{"formula": "rhombohedral AlGa4InSb6", "sg": "R3", "xc": "PET-OMat-S+D3(BJ) (machine-learned potential)", "bulk elastic modulus [GPa]": 48}
{"formula": "hexagonal Au2PtAg", "sg": "P-6m2", "xc": "MACE-MPA-0 (machine-learned potential)", "bulk elastic modulus [GPa]": 136}
{"formula": "cubic SnCa3S", "sg": "Pm-3m", "case": "in the unit cell of Ca3GeS", "xc": "PET-OMAD-S (machine-learned potential)", "bulk elastic modulus [GPa]": 47}
{"formula": "Sr3HfSn2O9", "sg": "P4/mmm", "xc": "MACE-MPA-0 (machine-learned potential)", "bulk elastic modulus [GPa]": 147}
{"formula": "monoclinic MoWO6", "sg": "P21/m", "xc": "PET-MAD-S 1.6 (machine-learned potential)", "bulk elastic modulus [GPa]": 114}
{"formula": "rhombohedral GeTe", "xc": "DFT-PBE", "bulk elastic modulus [GPa]": 33, "experiment": "bulk modulus 38.7 GPa (rhombohedral, ceramic, 300 K, derived from ultrasonic sound velocities)"}
{"formula": "tetragonal NiMn2", "sg": "I4/mmm", "xc": "MEAM (force field)", "remark": "not the ground state", "bulk elastic modulus [GPa]": 148}
{"formula": "tetragonal AgKTe", "sg": "P4/nmm", "xc": "PET-MAD-S 1.6+D3(BJ) (machine-learned potential)", "bulk elastic modulus [GPa]": 29}